PdPtNi2 in P4/mmm, #123 | HSE06 hybrid DFT (remark: without LO-TO splitting) | highest zone-center phonon 236 cm-1
BiIn2SbSe4 in P2/m, #10 | DFT (PBEsol) | lowest optical phonon at the zone centre (negative if imaginary) 41.27 cm⁻¹
SnGaNa in P6_3/mmc, #194 | DFT (PBEsol) | volume 27 Å³/atom
V2Hf2CN3 in P4/mmm, #123 | HSE06 hybrid DFT | calculated band gap 0.0 eV
Hg2GeSiAs4 in I-42m, #121 | PET-MAD-S 1.6 (machine-learned potential) (remark: without LO-TO splitting) | highest zone-center phonon 366 cm-1
gamma-gallium(II) selenide in R3m, #160 | r2SCAN+D3(BJ) | calculated band gap 1.4 eV [measured: band gap 2.01 eV (295 K, photoluminescence peak)]
NbHfAgO5 in C2/c, #15 | MACE-MPA-0 (machine-learned potential) | volume 16 Å³/atom
Ta4Ba5O15 in P-3m1, #164, +1.6% uniaxial strain along [1-100] | HSE06 hybrid DFT | lowest optical phonon at the zone centre (negative if imaginary) 53.12 cm⁻¹